Computed values

## scandium zinc tin oxide (Sc2ZnSnO6) [R3, No. 146], +1% strain applied along the [0001] axis
r2SCAN results
remark: without LO-TO splitting
ω_max(Γ): 648 cm⁻¹

## intermetallic LaYCu2Ga6 [Amm2, No. 38]
MACE-MPA-0 (machine-learned potential) results
remark: without LO-TO splitting
ω_max(Γ): 246 cm⁻¹

## beta-NaFeO2-type MgSiN2, (001) biaxial strain, ε = +1.6%
PBEsol results
remark: without LO-TO splitting
ω_max(Γ): 936 cm⁻¹
expt.: unstrained MgSiN2 (wurtzite-derived orthorhombic, Pna21): highest zone-centre phonon = 1026 cm⁻¹ (powder, Raman)

## MgCd3Te4 [R3m]
PET-MAD-S 1.6 (machine-learned potential) results
average lattice thermal conductivity at 300 K: 4.621 W m-1 K-1
phonon thermal conductivity perpendicular to the c-axis at 300 K: 5.102 W m-1 K-1
orientation-averaged phonon thermal conductivity at 300 K for isotopically pure material: 4.705 W m-1 K-1

## calcium cadmium oxide (CaCd3O4) [Pm-3m, No. 221]
HSE06 results
cell volume per atom: 13.2 Å³ per atom

## Ga2Al5As2Sb5 [R3m, No. 160], +1.2% strain applied along the [0001] axis
HSE06 results
remark: without LO-TO splitting
ω_max(Γ): 360 cm⁻¹

## Cs2ZrCl6 [P-3m1], +1% uniaxial strain along [1-100]
HSE12+SOC results
remark: without LO-TO splitting
ω_max(Γ): 323 cm⁻¹

## W2Re2S7Se [P3m1]
rVV10 results
formation energy from the elements: -0.58 eV/atom

## Li2SiSeS2 [Cc, No. 9]
r²SCAN+D3(BJ) results
remark: doubtful
directional harmonic mean hole mass ⟨1/mh*⟩⁻¹: 0.716 m_0

## intermetallic Rh5Sn [Cmmm, No. 65]
HSE06 results
density of states N(E) averaged over approximately EF ± 0.2 eV: 0.710 states/eV per atom

## intermetallic IrNiCu [I4mm, No. 107], at p = 5 GPa
r2SCAN results
remark: without LO-TO splitting
ω_max(Γ): 274 cm⁻¹

## zinc vanadium oxide (ZnV2O4) [Fd-3m, No. 227]
PBEsol results
remark: not the ground state
total magnetic moment per atom: 0.55 μB/atom

## Sr2ZnAgP2 [P-6m2]
SCAN results
density of states N(E) averaged over approximately EF ± 0.2 eV: 0.497 states/eV per atom

## Cu2PbTe3 [Cm]
PBEsol results
density of states N(E) averaged over approximately EF ± 0.4 eV: 0.528 states/eV per atom
max. Γ phonon freq. (computed cell): 185.8 cm⁻¹

## intermetallic Ca2Cu2In [Immm, No. 71]
r2SCAN results
cell volume per atom: 22.3 Å³ per atom

## In3AlN3As [Cm, No. 8], fixed In3AlN3P cell
LDA results
remark: doubtful: the gap is so narrow that the bands may be crossed or inverted
theoretical band gap: 0.13 eV